{"formula": "TaPt", "sg": "P4/nmm", "case": "(110) slab, 11.8 Å thin film", "xc": "DFT-HSE06", "calculated E_gap [eV]": 0.00, "experimental value": "bulk TaPt (phase not stated): band gap 0 eV (a metal, no gap)"}
{"formula": "CuSbS", "sg": "Pnma", "case": "(010) slab, 5.9 Å thin film", "xc": "HISS", "calculated E_gap [eV]": 1.42}
{"formula": "hexagonal close-packed Sn", "case": "(0001) slab, 21.3 Å thin film", "xc": "LDA+SOC", "calculated E_gap [eV]": 0.00, "experimental value": "bulk Sn (α): band gap 0.0 eV (0 K, direct)"}
{"formula": "MoRhCo2", "sg": "P3m1", "case": "(11-20) slab, 5.3 Å thin film", "xc": "DFT (LDA)", "calculated E_gap [eV]": 0.00}
{"formula": "Sr3SeS2", "sg": "P-3m1", "xc": "DFT-r2SCAN", "calculated E_gap [eV]": 2.74}
{"formula": "RhSb3S8", "sg": "R-3m", "case": "atomically thin sheet, N = 2 layers", "xc": "HSEsol", "calculated E_gap [eV]": 0.00}
{"formula": "Mg2GeSe4", "sg": "I-42m", "case": "(101) slab, 15.7 Å thin film", "xc": "WC", "calculated E_gap [eV]": 1.84, "experimental value": "bulk Mg2GeSe4 (orthorhombic, Pnma): band gap 2.02 eV (single crystal)"}
{"formula": "TiPt2Cu", "sg": "I4/mmm", "xc": "DFT-r2SCAN", "calculated E_gap [eV]": 0.00}
{"formula": "L21 Mn2VAl", "xc": "DFT-PBEsol", "remark": "doubtful", "calculated E_gap [eV]": 0.00}
{"formula": "RuPt2Al4", "sg": "R-3m", "case": "(11-20) slab, 10.5 Å thin film", "xc": "DFT-HSE06", "calculated E_gap [eV]": 0.00}
{"formula": "scheelite-type LuPO4", "case": "(001) slab, 5.5 Å thin film", "xc": "DFT-HSE06", "calculated E_gap [eV]": 6.41, "experimental value": "bulk LuPO4 (I41/amd): optical gap 8.6 eV (host exciton creation energy)"}
{"formula": "Si3C2Ge", "sg": "Pmn21", "case": "(100) surface, 9.3 Å film", "xc": "DFT-PBEsol", "calculated E_gap [eV]": 0.15}
{"formula": "WMo", "sg": "Fd-3m", "xc": "DFT-HSE06", "calculated E_gap [eV]": 0.00}
{"formula": "KCrOsO6", "sg": "P312", "case": "(11-20) slab, 7.6 Å thin film", "xc": "DFT-PBEsol", "remark": "not the ground state", "calculated E_gap [eV]": 0.50}
{"formula": "Cs3Al2GaBi3H3", "sg": "R3", "xc": "HISS+SOC", "calculated E_gap [eV]": 0.56}
{"formula": "ZrCr2Al4", "sg": "I4/mmm", "case": "(101) slab, 3.9 Å thin film", "xc": "DFT-r2SCAN", "calculated E_gap [eV]": 0.00}